| compound | space group | case | theory | remark | highest phonon wavenumber at q = 0 (without LO–TO splitting) [cm⁻¹] | experiment |
|---|---|---|---|---|---|---|
| TiPd3 | Pm-3m | on the lattice of TiRh3 | PET-OMat-S (machine-learned potential) | without LO-TO splitting | 238 | - |
| LiAlS2 | No. 156 | - | LDA | without LO-TO splitting | 567 | - |
| Co3Cu3Sn2 | Pmm2 | - | MACE-MPA-0 (machine-learned potential) | without LO-TO splitting | 213 | - |
| ZnGeN2 | R3m | +1.5% shear strain between [11-20] and [1-100] | PBE | without LO-TO splitting | 742 | unstrained ZnGeN2 (Pna21): highest zone-centre phonon 785.9 cm⁻¹ (single crystal, polarized micro-Raman) |
| ordered InSe0.75S0.25 | No. 156 | - | PET-MAD-S 1.6+D3(BJ) (machine-learned potential) | without LO-TO splitting | 273 | - |
| HgTlTe | No. 62 | - | optB88-vdW | without LO-TO splitting | 91 | - |
| GaSe | - | sheet, +1% uniaxial strain along a shortest lattice vector | PBE | without LO-TO splitting | 293 | - |
| HfS2 | No. 164 | in the HfSe2 lattice | r²SCAN+rVV10 | without LO-TO splitting | 310 | unstrained HfS2 (1T, P-3m1): highest zone-centre phonon 340.2 cm⁻¹ (300 K, Raman scattering) |
| HgCdSTe | No. 156 | uniaxial [11-20] strain of +1.5%, laterally clamped | Stillinger-Weber (force field) | without LO-TO splitting | 343 | - |
| Y2ScInN4 | No. 10 | -1.5% (010) biaxial strain, out-of-plane dimension fixed | PBEsol | without LO-TO splitting | 594 | - |
| WS3 | No. 221 | -2.4% (111) biaxial strain | optB88-vdW | without LO-TO splitting | 396 | - |
| Ge3C5 | Cm | - | GFN1-xTB (tight binding) | without LO-TO splitting | 1470 | - |
| RuNiGa2 | P4/mmm | - | PET-OMat-S (machine-learned potential) | without LO-TO splitting | 228 | - |
| hexagonal WC | P-6m2 | on the lattice of WN | PBEsol | without LO-TO splitting | 631 | - |
| HfGe2TaO8 | No. 21 | - | MACE-MPA-0 (machine-learned potential) | without LO-TO splitting | 783 | - |
| NaLaSn2S6 | No. 123 | - | PET-OMat-S (machine-learned potential) | without LO-TO splitting | 330 | - |
| LuIn2N3 | No. 71 | - | MACE-MPA-0 (machine-learned potential) | without LO-TO splitting | 493 | - |
| BC2P | No. 17 | - | PBE | without LO-TO splitting | 1006 | - |
| CdZnSeTe | No. 156 | - | LDA | without LO-TO splitting | 193 | - |
| Sr3ZrSn2O9 | No. 25 | - | r2SCAN | doubtful; without LO-TO splitting | 788 | - |
| Pt2Co3Ge2Si3 | No. 156 | - | SevenNet-0 (machine-learned potential) | without LO-TO splitting | 344 | - |
| Sn2Ge2Se3Te | No. 6 | - | rev-vdW-DF2 | without LO-TO splitting | 205 | - |
| YTaO4 | No. 115 | - | MACE-MPA-0 (machine-learned potential) | without LO-TO splitting | 655 | YTaO4 (M fergusonite (monoclinic)): highest zone-centre phonon 825 cm⁻¹ (Raman-active modes only, Raman spectroscopy) |
| NaBiS2 | No. 123 | - | PBE | without LO-TO splitting | 252 | - |
| Ga2PSb | P-4m2 | on the lattice of In2PSb | MACE-MPA-0+D3(BJ) (machine-learned potential) | without LO-TO splitting | 259 | - |
| epsilon-Ti2N | - | +3% uniaxial deformation along [100] | PBE | without LO-TO splitting | 623 | - |
| Li2SnN2 | No. 164 | under +1.12% shear between [0001] and [1-100] | r²SCAN+rVV10 | without LO-TO splitting | 597 | - |
| tetragonal GeO2 | - | external pressure of 15 GPa | PBEsol | without LO-TO splitting | 892 | GeO2 (rutile-type, P42/mnm) at ambient pressure: highest zone-centre phonon 873 cm⁻¹ (300 K, micro-Raman spectroscopy) |
| ordered Ti0.5Hf0.5C | No. 123 | - | PBE | without LO-TO splitting | 636 | - |
| Ta2V2C3Si | No. 160 | - | PET-OMAD-S (machine-learned potential) | without LO-TO splitting | 692 | - |
| β-V2O5 | P21/m | - | PBE+D3(BJ) | without LO-TO splitting | 1068 | highest zone-centre phonon 1017 cm⁻¹ (powder, Raman spectroscopy) |
| Zr2O3Te | No. 25 | - | SevenNet-0+D3(BJ) (machine-learned potential) | without LO-TO splitting | 722 | - |